{"compound": "lithium niobate-type TiFeO₃", "method": "DFT (PBEsol)", "volume [Å^3/atom]": 10, "measured": "TiFeO3 (R-3): volume 10.53 Å³/atom (diffraction)"}
{"compound": "BaHg₃", "space_group": "No. 221", "method": "DFT (PBEsol)", "volume [Å^3/atom]": 29}
{"compound": "cubic perovskite BaFeO₃", "system": "(001) in-plane biaxial strain of -0.5%", "method": "MACE-MPA-0 (machine-learned potential)", "volume [Å^3/atom]": 13, "measured": "unstrained BaFeO3 (R3m): volume 13.08 Å³/atom (293 K, diffraction)"}
{"compound": "Zn2SeTe", "space_group": "R3m", "system": "-2% uniaxial strain along [0001]", "method": "DFT (PBEsol)", "volume [Å^3/atom]": 25}
{"compound": "ordered Ga₀.₅Al₀.₅P", "space_group": "No. 160", "system": "(112̄0) in-plane biaxial strain of -1.5%", "method": "PET-MAD-S 1.6 (machine-learned potential)", "volume [Å^3/atom]": 20}
{"compound": "Na₂TaNbO₆", "space_group": "No. 123", "method": "DFT-LDA", "volume [Å^3/atom]": 12}
{"compound": "TiNbCo4", "space_group": "F-43m", "method": "PET-MAD-S 1.6 (machine-learned potential)", "volume [Å^3/atom]": 12}
{"compound": "In5Al3N8", "space_group": "C2/m", "method": "SevenNet-l3i5 (machine-learned potential)", "volume [Å^3/atom]": 11}
{"compound": "Ti₃VO₈", "space_group": "No. 12", "method": "DFT (PBEsol)", "volume [Å^3/atom]": 10}
{"compound": "Sb4Se3Te3", "space_group": "P-1", "system": "+2% biaxial strain in the (001) plane", "method": "r2SCAN+D3(BJ)", "volume [Å^3/atom]": 30}
{"compound": "β′-CuZn", "method": "DFT (r2SCAN)", "volume [Å^3/atom]": 13, "measured": "volume 12.77 Å³/atom (diffraction)"}
{"compound": "ordered Hf₀.₆Ti₀.₄N", "space_group": "No. 71", "method": "DFT (PBEsol)", "volume [Å^3/atom]": 11}
{"compound": "Ga₃AlB₂N₆", "space_group": "No. 38", "system": "under 0.5 GPa pressure", "method": "vdW-DF-cx", "volume [Å^3/atom]": 12}
{"compound": "TaAl", "space_group": "No. 123", "method": "PBE+rVV10L", "volume [Å^3/atom]": 17}
{"compound": "HfZrPdP", "space_group": "P21/m", "method": "PW91", "volume [Å^3/atom]": 18}
{"compound": "Ti₃Ta₂Pt₄Cu", "space_group": "No. 99", "method": "DFT (PBEsol)", "volume [Å^3/atom]": 15}